Task: estimate the DFT (PBEsol) result for BaSbCl (Cc) (+1.5% uniaxial strain along [010], other dimensions held) (remark: doubtful: the gap is so narrow that the bands may be crossed or inverted).
Answer: computed VBM–CBM gap 0.04 eV

Task: estimate the HSE06@PBE result for LiNbO3-type LiTaO$_3$ (-1.6% uniaxial deformation along [0001]).
Answer: computed VBM–CBM gap 5.76 eV
When unstrained LiTaO3 (R3c) is measured, the band gap is 4.7 eV.

Task: estimate the WC result for Al$_4$P$_3$As (Pmm2).
Answer: computed VBM–CBM gap 1.19 eV

Task: estimate the DFT (LDA) result for ZnSiN$_2$ (R3m).
Answer: computed VBM–CBM gap 0.80 eV

Q: What does hybrid DFT (HSE06) give for Si3As4 (P-43m) (on the lattice of Ge3As4)?
A: The computed VBM–CBM gap is 0.99 eV.

Q: What does DFT (PBE) give for Ti$_2$VC$_3$ (I4/mmm)?
A: The computed VBM–CBM gap is 0.00 eV.

Q: What does DFT (LDA) give for montroydite (HgO) (Pnma)?
A: The computed VBM–CBM gap is 1.08 eV.
Experiment gives it a band gap of 2.2 eV (at an unstated temperature).

Q: What does DFT (LDA) give for PtZrTaNbS$_8$ (P2/m)?
A: The computed VBM–CBM gap is 0.00 eV.

Q: What does DFT (PBE) give for TaW$_2$N$_3$ (P-3m1)?
A: The computed VBM–CBM gap is 0.00 eV.

Task: estimate the GW (G0W0@PBE) result for BaSrTi$_2$O$_6$ (Cm).
Answer: computed VBM–CBM gap 3.62 eV
In the lab, Ba0.5Sr0.5TiO3 (alloy, Pm-3m) shows an optical gap of 3.05 eV (film, spin-coated at 5500 rpm on Si(100), annealed 850 C, reflectance Tauc plot).

Q: What does GW (G0W0@PBEsol) give for YScLa$_2$O$_6$ (P-3m1)?
A: The computed VBM–CBM gap is 3.20 eV.

Q: What does DFT (PBE) give for La$_2$YLuO$_6$ (Pm)?
A: The computed VBM–CBM gap is 3.99 eV.